Computed values

HSE run on Sn₂Hg₃K₂S₈ in Aea2 finished: lattice constant a = 19.949 Å, lattice constant b = 9.931 Å, lattice constant c = 8.826 Å [observed: a = 19.563, b = 9.853, c = 8.467 Å (293 K, diffraction, on the paper's own axes)]
HSE06+D3 run on Sr2YNbO6 in P21/c finished: lattice constant a = 5.740 Å, lattice constant b = 5.823 Å, lattice constant c = 9.958 Å, cell angle β = 125.01 degrees
GGA-PBEsol run on tetragonal Na₃PS₄ in P-42₁c finished: lattice constant a = 6.894 Å, lattice constant c = 7.031 Å [observed: a = 6.952, c = 7.076 Å (tetragonal, diffraction)]
PBE+D3 run on Li3N in P6/mmm finished: lattice constant a = 3.554 Å, lattice constant c = 3.776 Å [observed: a = 3.652, c = 3.87 Å (hexagonal alpha-Li3N, X-ray diffraction)]
HSE06+D3 run on SnCsI₃ in Pnma (remark: it relaxed far from the starting structure) finished: lattice constant a = 8.705 Å, lattice constant b = 12.214 Å, lattice constant c = 8.324 Å [observed: a = 10.35, b = 4.763, c = 17.684 Å (300 K, X-ray diffraction, on the paper's own axes)]
r²SCAN run on Ti₂GeC MAX phase in P6₃/mmc finished: lattice constant a = 3.084 Å, lattice constant c = 12.912 Å [observed: a = 3.07, c = 12.93 Å (MAX phase)]
DFT-LDA run on TiAg₂Cs₂S₄ in P4₂/mcm finished: lattice constant a = 5.835 Å, lattice constant c = 13.342 Å [observed: a = 6.024, c = 13.566 Å (153 K, X-ray diffraction)]
DFT-LDA run on CsCl-type AgY finished: lattice constant a = 3.539 Å [observed: a = 3.62 Å (CsCl type, 298 K)]